Calculations on Ti₂V₂Ru₃Co₅ (space group No. 194) with GGA-PBE yield a largest spin moment on one atom of 1.120 μB.
Calculations on Cd4S2SeTe (space group Pmmm) with r²SCAN yield a volume of 23.1 Å³/atom.
With PBE+D3(BJ), we obtain for BiVC₂ (space group No. 186) (remark: without LO-TO splitting) a highest zone-center phonon frequency of 726 cm-1.
Calculations on InGa₃Se₄ (space group No. 156) with HSE yield a calculated smallest direct gap of 1.439 eV.
Calculations on SnSi₂ (space group No. 191) with DFT-LDA (remark: doubtful: it relaxed to a cell whose proportions differ from the given one's by over 8%) yield a volume of 19.3 Å³/atom.
With GW (G0W0 from LDA), we obtain for rhombohedral BaTiO3 (space group R3m) (+2.4% biaxial strain in the (0001) plane, other dimensions held) a calculated band gap of 4.49 eV. In experiments on unstrained BaTiO3 (perovskite, P4mm), the band gap is 3.3 eV (approximate).
With GGA-PBE, we obtain for In₂GaAs₃ (space group No. 119) a formation energy of -0.26 eV/atom.
Calculations on LiPd₇ (space group No. 225) with GFN1-xTB (tight binding) yield a bulk modulus of 127 GPa.
Calculations on cubic SrTiO₃ (space group No. 221) with optB88-vdW yield a volume of 12.1 Å³/atom. In experiments on it, the volume is 11.91 Å³/atom (diffraction).
With PET-OMat-S+D3(BJ) (machine-learned potential), we obtain for γ-GaSe (space group R3m) (-1.5% biaxial strain in the (0001) plane) a volume of 23.9 Å³/atom. Experimentally, unstrained GaSe (P63/mmc) has a volume of 24.13 Å³/atom (diffraction).
Calculations on TaNbC₂ (space group No. 166) (+2.25% uniaxial deformation along [0001]) with GGA-PBEsol yield a density of states within about 0.2 eV of the Fermi level of 0.339 states/eV per atom, a mean Fermi velocity of 7.524 10⁵ m/s, an energy relative to the unstrained cell of 7.686 meV/atom and a uniaxial stress, positive in tension of 10.12 GPa.
Calculations on 3C-SiC (space group No. 216) with r²SCAN (remark: doubtful: it includes the strain energy of another functional's geometry) yield an energy relative to the wurtzite structure of -3.69 meV/atom.
With PBE+D3(BJ), we obtain for Si₃Ge₈C (space group No. 6) (remark: doubtful: it includes the strain energy of another functional's geometry) a formation energy of 0.20 eV/atom.
With RPBE, we obtain for TiO₂ (space group No. 227) a mean electron effective mass of 0.99 m_e. As measured, TiO2 (anatase, I41/amd) has an electron mass of 1 m_e (approximate).
Calculations on In2GaAlO6 (space group Cm) with GGA-PBEsol yield a volume of 11.6 Å³/atom.
Calculations on Ti₅VO₁₀ (space group No. 38) with GGA-PBEsol yield a formation energy of -2.93 eV/atom.
Calculations on In2GaAl3N6 (space group Cm) (-1.2% biaxial strain in the (001) plane) with GGA-PBE (remark: doubtful) yield a hole mass (harmonic mean over directions) of 1.121 m_e.
Calculations on CoCu₂ (space group No. 139) with GGA-PBEsol (remark: without LO-TO splitting) yield a highest zone-center phonon frequency of 254 cm-1.
With r²SCAN, we obtain for rutile WO₂ a formation energy of -2.02 eV/atom. Experimentally, WO2 (monoclinic, P21/c) has a formation enthalpy of -589.5 kJ/mol, or -2.037 eV/atom (298 K).
Calculations on L12 CrPt₃ (space group No. 221) with optB88-vdW yield a lowest optical phonon at the zone centre (negative if imaginary) of 115.3 cm⁻¹.
Calculations on Ga8Se7S (space group P3m1) with SevenNet-0+D3(BJ) (machine-learned potential) yield a bulk modulus of 26 GPa.
Calculations on TaNbP2 (space group Imm2) with GGA-PBE yield a formation energy of -1.01 eV/atom.
Calculations on TiMoN2 (space group R-3m) (at 3 GPa) with GGA-PBE yield a lattice constant a of 2.998 Å, a lattice constant c of 15.04 Å, a density of 7.310 g/cm³, a mean distance to the nearest neighbour of 2.116 Å, a shortest distance from Ti to its first shell of neighbours of 2.095 Å and a longest distance from Ti to its first shell of neighbours of 2.095 Å.
With GGA-PBEsol, we obtain for MgZn2Se3 (space group Imm2) (remark: without LO-TO splitting) a highest zone-center phonon frequency of 293 cm-1.